DFT results

r2SCAN+rVV10 gives BaAu2O4 (Fmmm, #69) (spin-restricted) a volume of 17.1 Å³/atom. Experiment gives BaAu2O4 (I41/a) a volume of 15.14 Å³/atom (diffraction).
PBE gives Cs3TlTeS (P-1, #2) a volume of 47.5 Å³/atom.